- Au4NF (space group No. 215), at 5 GPa: PET-MAD-S 1.6 (machine-learned potential) (remark: without LO-TO splitting) top optical phonon 703 cm⁻¹
- BN (space group Fmm2): HSE06 computed band gap 4.6 eV [expt.: BN (hexagonal, P63/mmc): band gap = 6.4 eV (approximate)]
- HfRu3AlN3 (space group P-6m2): r2SCAN density of states within about 0.4 eV of the Fermi level 0.447 states/eV per atom
- LiPt2 (space group No. 227): PBEsol (remark: doubtful) density of states within about 0.2 eV of the Fermi level 0.383 states/eV per atom
- Zn2SbBr (space group No. 156): LAK density of states within about 0.2 eV of the Fermi level 0.129 states/eV per atom
- Ba2Zr6BCl17 (space group No. 87), -2.4% biaxial strain in the (110) plane: PBEsol (remark: doubtful) mean electron mass 2.16 electron masses
- ScY2Al2N5 (space group No. 12): PET-OMat-S (machine-learned potential) (remark: without LO-TO splitting) top optical phonon 620 cm⁻¹
- VSe2, atomically thin sheet: PBE net moment 0.2 μB per atom
- Cu2InAlSe4 (space group No. 82): HSE06+D3(BJ) computed band gap 1.5 eV
- MgO (space group Cmc21): PET-OMat-S (machine-learned potential) volume 12 Å³ per atom [expt.: MgO (Fm-3m): volume = 9.34 Å³/atom (diffraction)]
- AgLiTa2O6 (space group No. 65): PBE mean electron mass 0.43 electron masses
- orthorhombic perovskite CaMnO3, spins alternating (001) planes: r2SCAN volume 10 Å³ per atom
- AgNbWO6 (space group No. 146): PBE (remark: doubtful) hole mass (harmonic mean over directions) 2.144 m_e
- Sn3GeO8 (space group No. 71): PBE0@PBE computed band gap 3.1 eV
- CdI2-type MgI2 (space group P-3m1), +1.6% biaxial strain in the (0001) plane: HSE03 computed smallest direct gap 4.252 eV
- SnSiO4 (space group No. 164): PBE bulk modulus 98 GPa
- KF (space group No. 225), +1% uniaxial strain along [111]: GW (G0W0 from LDA) computed band gap 10.2 eV [expt.: unstrained KF (rock salt, Fm-3m): band gap = 10.8 eV (mostly low-temperature values)]
- Pb2AlNbO6 (space group No. 123): MACE-MPA-0 (machine-learned potential) volume 13 Å³ per atom
- HfRh3 (space group Pm-3m): LDA density of states within about 0.2 eV of the Fermi level 0.889 states/eV per atom, mean Fermi velocity 4.285 10⁵ m/s
- cubic TaN: PET-MAD-S 1.6 (machine-learned potential) shear modulus (Hill average) 59.06 GPa, Young's modulus (Hill average) 165.9 GPa, elastic constant C11 617.1 GPa, elastic constant C12 128.2 GPa, elastic constant C44 9.13 GPa, Poisson's ratio (Hill average) 0.405 [expt.: TaN (hexagonal): Young's modulus = 590 GPa]
- CeZr3 (space group Pm-3m): LDA computed band gap 0.0 eV
- WO3 (space group No. 113): PET-MAD-S 1.6 (machine-learned potential) (remark: without LO-TO splitting) top optical phonon 1031 cm⁻¹
- WGeSi (space group No. 63), +2% biaxial strain in the (010) plane, other dimensions held: LAK energy relative to the unstrained cell 17.42 meV/atom, mean in-plane stress, positive in tension 9.326 GPa
- YTaO4 (space group C2/m): LDA computed band gap 3.6 eV [expt.: YTaO4 (phase not stated): optical gap = 5.1 eV (absorbance spectrum)]